formula & space group & case & functional & remark & result & observed \\
\hline
Ca$_4$SiIBr$_3$ & P$\bar{4}$3m, No. 215 & - & LDA & - & harmonic mean of the directional hole effective masses 0.404 m_e; max. Γ phonon freq. (computed cell) 258.7 cm⁻¹ & - \\
TaNbCS(010) & Imm2, No. 44 & 9.5 Å slab & GGA-PBEsol & - & density of states within about 0.2 eV of the Fermi energy 0.531 states/eV per atom & - \\
WMoS$_2$Te$_2$ & P$\bar{6}$m2, No. 187 & neutral sulfur vacancy, 24-atom simulation cell & GGA-PBE & - & cell spin magnetic moment 0.000 Bohr magnetons; maximum local spin moment 0.000 Bohr magnetons & - \\
HfVN$_2$ (hafnium vanadium nitride) & Pmmn, No. 59 & (001) facet, 10.2 Å slab & r²SCAN & - & density of states within about 0.2 eV of the Fermi energy 0.471 states/eV per atom & - \\
Ca$_2$OsH$_6$ (calcium osmium hydride) & Fm$\bar{3}$m, No. 225 & (111) facet, 16.5 Å slab & PBE0@PBE & - & computed electronic band gap 4.5 eV & - \\
BN & P-6m2 & sheet, 4 layers & rev-vdW-DF2 & - & computed electronic band gap 4.3 eV & BN (P-6m2): optical gap 5.83 eV (film, 1 layer, UV-vis absorption) \\
Ba2LaCu3O7 & Pmmm & - & GGA-PBEsol & - & a 3.863 Å; unit cell dimension b 3.907 Å; c-axis lattice parameter 11.66 Å & a = 3.923, c = 11.782 Å (La-123 structure, X-ray diffraction, on the paper's own axes) \\
In$_2$AlGaN$_4$ (indium aluminum gallium nitride) & Pm, No. 6 & - & HSE06@PBE & - & computed electronic band gap 1.6 eV & - \\
body-centered cubic palladium & - & - & MS2 & - & density of states within about 0.4 eV of the Fermi energy 1.167 states/eV per atom & - \\
gallium(III) phosphide(110) & - & 9.7 Å slab & HSE & - & electron affinity χ 4.1 eV & electron affinity 3.74 eV ((110) face, photoemission ionisation energy less the band gap) \\
HfSnO$_4$ (hafnium tin oxide) & P$\bar{4}$2$_1$m, No. 113 & - & TPSS & doubtful: it includes the strain energy of another functional's geometry & formation enthalpy -2.6 eV atom⁻¹ & - \\
zinc tungstate & P2/c, No. 13 & phosphorus on the oxygen site (2-fold site), site fraction 1/16 & r²SCAN & - & cell spin magnetic moment 1 Bohr magnetons; maximum local spin moment 0.318 Bohr magnetons & - \\